DFT results

1. α-cristobalite germania (space group P41212), uniaxial [100] strain of +2%: HSE calculated energy band gap 5.5 eV [observed: unstrained GeO2 (rutile, P42/mnm): band gap = 4.68 eV (10 K, optical absorption)]
2. potassium magnesium phosphate (space group P21/c): GGA-PBEsol (remark: without LO-TO splitting) highest Γ-point phonon frequency 1123 cm-1
3. Ag5Si3 (silver silicide) (space group C2/m): PET-OMAD-S (machine-learned potential) bulk modulus B 102 GPa
4. SrMoCO2 (space group P4/mmm): PBEsol+DMFT highest long-lived on-site d-electron moment in the paramagnetic (PM) phase 0.097 μB, highest instantaneous on-site magnetic moment of the d electrons 1.671 μB, effective mass enhancement 1.077
5. intermetallic Ag5Ni4 (space group I4/mmm): GGA-PBEsol density of states within about 0.2 eV of the Fermi energy 0.924 states/eV per atom, spin polarization near EF -44.88 %, highest spin magnetic moment among all atomic sites 0.494 μB
6. Ti2Ru4Ni2Al3Si (space group I4mm), ε_biax = -1% in the (001) plane: GGA-PBEsol volume per atom 13 A^3/atom
7. intermetallic TaMnNi2 (space group P4/mmm): GGA-PBEsol density of states within about 0.2 eV of the Fermi energy 0.564 states/eV per atom, average Fermi velocity 3.433 10⁵ m/s, spin polarization near EF -55.11 %, highest spin magnetic moment among all atomic sites 1.823 μB
8. intermetallic SrLa2Cu3Ag3 (space group P-62m), uniaxial [11-20] strain of -0.8%: TASK density of states within about 0.2 eV of the Fermi energy 0.567 states/eV per atom
9. intermetallic RhSn2 (space group Cmce), uniaxial [100] strain of +2%: r²SCAN longest center-to-vertex distance in the Rh coordination polyhedron 2.955 Å, average transverse strain -0.504 %
10. Zr2Au4Cd3 (space group C2/m): HSE density of states within about 0.2 eV of the Fermi energy 0.341 states/eV per atom
11. cubic cadmium sulphide (space group F-43m): r²SCAN electron band mass 0.15 m_e [observed: CdS (P63mc): electron mass = 0.2 m_e (at Γ)]
12. Gd2Cu2In (space group P4/mbm): HSE12s calculated energy band gap 0.0 eV
13. L10 NiFe (space group P4/mmm), +2.25% shear strain between [100] and [001]: PET-OMat-S (machine-learned potential) E_strain 2.155 meV per atom, shear stress τ 2.740 GPa
14. Eu4Sb2O (space group I4/mmm), ε_biax = +0.8% in the (001) plane: r²SCAN magnetization M 4.0 μB per atom
15. NbMoC2 (space group P-6m2): OFR2 (remark: doubtful: it includes the strain energy of another functional's geometry) total energy with respect to the P-62m-ordered phase -10.28 meV per atom
16. Cd2SnGeP2Sb2 (space group C2): GGA-PBEsol (remark: without LO-TO splitting) highest Γ-point phonon frequency 315 cm-1